| formula | space group | system | method | remark | result | experiment |
|---|---|---|---|---|---|---|
| indium(III) nitride | - | - | HSE06+D3(BJ) | - | calculated band gap 0.57 eV | band gap = 0.7 eV (300 K, direct) |
| TaSnSe$_4$ | - | two-dimensional (2D) nanosheet | DFT-PBEsol | doubtful | work function 5.26 eV | - |
| ordered Cu$_2$Sb$_{0.25}$As$_{0.75}$ | Amm2, orthorhombic | tin at the arsenic position (site 1 of 2), 1 in every 6 substituted | DFT (LDA) | doubtful: it includes the strain energy of another functional's geometry | substitution energy -0.03 eV | - |
| ordered Ga$_{0.75}$Al$_{0.25}$N | P3m1, trigonal | (11$\bar{2}$0) surface, 8.0 Å thick | DFT-PBEsol | - | calculated smallest direct gap 1.736 eV | Ga0.75Al0.25N (alloy, P63mc): band gap = 3.95 eV (film, 106 nm, 300 K, spectroscopic ellipsometry) |
| BN | P-6m2 | sheet, 1 layer | DFT (LDA) | - | ionization energy 6.11 eV | - |
| zinc dichloride | Pna2$_1$, orthorhombic | (100) surface, 6.4 Å thick | RPBE | - | electron affinity 2.54 eV | - |
| BiAsF10 | P4/m | - | PBE+D3(BJ) | - | mean electron effective mass 1.18 m_e | - |
| 2H-WSe2 | P63/mmc | Bi substituting for W, 1 in 8 | DFT-HSE06 | doubtful: the step to a band edge, which was taken from another method's bands, may not hold here | calculated gap between filled and empty levels 0.000 eV | - |
| ordered In$_{0.6}$Al$_{0.4}$As | Imm2, orthorhombic | (100) surface, 4.2 Å thick | HSE06@PBE | - | ionization energy 5.71 eV | - |
| MgCaO$_2$ | R$\bar{3}$m, rhombohedral | - | MACE-MPA-0+D3(BJ) (machine-learned potential) | - | volume 11.5 Å³/atom | - |
| ilmenite-type ZnSnO3 | R-3 | (0001) surface, 14.0 Å film | DFT-PBEsol | - | mean distance to the nearest neighbour 1.993 Å; distance between the film's outermost nuclei 11.91 Å; shortest distance between two atoms 1.884 Å | - |
| Si2Ge2H | - | sheet | DFT-PBEsol | - | electron affinity 3.95 eV | - |